DFT-HSE06 predicts that CaZrIr$_2$ (P4/mmm) has a computed band gap of 0.00 eV.
DFT-r2SCAN predicts that scheelite-type ScVO4 (I41/a) (+0.75% biaxial strain in the (001) plane) has a computed band gap of 2.76 eV. In experiments on unstrained ScVO4 (I41/amd), the optical gap is 3.49 eV (77 K, lowest band of the luminescence excitation spectrum).
r²SCANh predicts that Al$_2$PAs (P$\bar{4}$m2) (ε = +2.4% along [001], all other strain components zero) has a computed band gap of 2.01 eV.
DFT-PBEsol predicts that CsCdBiCl6 (P312) (on the lattice of TlCdBiCl6) has a computed band gap of 3.81 eV.
DD-r²SCANH predicts that Au$_6$TaNbS$_8$ (P$\bar{4}$m2) has a computed band gap of 1.54 eV.
rSCAN gives Rb$_2$SeBr$_4$ (I4/mmm) ((110) biaxial strain, ε = +2%) a computed band gap of 2.05 eV.
DFT-r2SCAN gives Pb$_3$Sb$_2$S$_4$Te$_2$ (R$\bar{3}$m) a computed band gap of 0.43 eV.
TM predicts that Rb$_2$LuGaCl$_6$ (R$\bar{3}$) has a computed band gap of 3.57 eV.
DFT-HSE06 predicts that SiSn (Imm2) (-3% uniaxial deformation along [001]) has a computed band gap of 0.33 eV.
DFT-r2SCAN gives GaSi$_5$ (P$\bar{6}$m2) a computed band gap of 0.00 eV.
DFT-HSE06 gives MgCd$_4$O$_5$ (I4/m) a computed band gap of 1.33 eV.
DFT-HSE06 gives Ba$_2$CrSbO$_6$ (Fm$\bar{3}$m) ((111) biaxial strain, ε = +0.75%) a computed band gap of 2.68 eV.
r²SCAN-L gives TaNbV$_2$C$_2$ (P3m1) a computed band gap of 0.00 eV.
DFT-PBEsol gives monoclinic SrCaC4N4S4 (#5) a computed band gap of 3.46 eV.
DFT-PBEsol predicts that alpha-WSnO$_4$ ((100) biaxial strain, ε = +2.25%) (remark: doubtful: two programs disagree under PBEsol) has a computed band gap of 1.24 eV. When unstrained WSnO4 (α (orthorhombic), Pnna) is measured, the band gap is 1.7 eV (indirect, approximate).
HSE03 predicts that Ti$_2$CAs (R3m) has a computed band gap of 0.00 eV.
DFT-HSE06 predicts that Ge$_2$ZrTiO$_8$ (Cmm2) has a computed band gap of 3.61 eV.
HSEsol predicts that RuAl$_2$ (Fddd) ((100) biaxial strain, ε = -1%) has a computed band gap of 0.67 eV. Measurements on unstrained RuAl2 (Fddd) find a band gap of 0.3 eV (polycrystal, 95% dense, Arrhenius fit of resistivity above 500 K).
DFT-HSE06 predicts that Cu2CdPbSTe3 (Cm) (remark: doubtful) has a computed band gap of 0.22 eV.
WC gives YNbP$_2$ (R$\bar{3}$m) a computed band gap of 0.00 eV.
DFT-PBEsol predicts that V4MoC4 (I4/m) has a computed band gap of 0.00 eV.
optB88-vdW predicts that YTaN2 (P63/mmc) has a computed band gap of 0.00 eV.
DFT-HSE06 gives K$_4$Pd$_2$SO$_5$ (Cm) a computed band gap of 2.06 eV.
DFT-HSE06 predicts that Ca$_2$InSbO$_6$ (C2/m) ((100) biaxial strain, ε = -1.6%) has a computed band gap of 3.95 eV. Experimentally, unstrained Ca2InSbO6 (P21/c) has a band gap of 4.5 eV (powder, diffuse reflectance).